When ordered ZrNBr0.5I0.5 [Pmm2, No. 25] is calculated with r2SCAN+D3(BJ), the lowest zone-center optical phonon frequency (negative if imaginary) is 43.65 cm⁻¹.

We ran DFT-HSE06 on Zr4Pt4SnGeSi2 [Pm] (+1.2% uniaxial strain along [001]) and found that its theoretical energy gap is 1.47 eV.

Measurements on CdTe (wurtzite, P63mc) find a band gap of 1.53 eV (nanostructure, micro-photoluminescence). We ran DFT-PBEsol on wurtzite cadmium telluride (shear strain of +4.5% between the [0001] and [11-20] directions) and found that its theoretical min. direct gap is 0.659 eV.

When ordered LaInSe0.5S2.5 [Cm, No. 8] is calculated with r2SCAN+D3(BJ), the volume is 27.6 A^3/atom.

We ran DFT-PBEsol on Co2RhAl [P4/mmm] and found that its density of electronic states g(E) within roughly 0.2 eV on either side of the Fermi level is 1.449 states/eV per atom, its ⟨vF⟩ is 1.906 10⁵ m/s, its degree of spin polarisation around EF is -64.23 % and its max. atomic spin moment ms is 1.631 μB.

We ran PET-OMAD-S (machine-learned potential) on post-perovskite magnesium metagermanate [Cmcm, No. 63] (under biaxial strain of -1% in the (001) plane) and found that its strain energy Es is 2.412 meV per atom and its average in-plane stress (tensile positive) is -4.273 GPa.

When LaCrC2 [Amm2, No. 38] is calculated with DFT (LDA), the density of electronic states g(E) within roughly 0.2 eV on either side of the Fermi level is 0.468 states/eV per atom, the ⟨vF⟩ is 1.787 10⁵ m/s, the degree of spin polarisation around EF is -14.88 %, the max. atomic spin moment ms is 1.086 μB, the MCA energy (positive for easy-axis anisotropy) is -0.025 meV per atom and the Ku is -0.291 MJ/m³.

When Ca2N2Br [C2/c] is calculated with DFT-r2SCAN, the a-axis length is 14.42 Å, the lattice parameter b is 3.938 Å, the unit cell dimension c is 6.540 Å, the ρ_calc is 3.449 g/cm³, the average nearest-neighbor distance is 2.028 Å and the lattice angle β of the conventional cell is 102.7 °.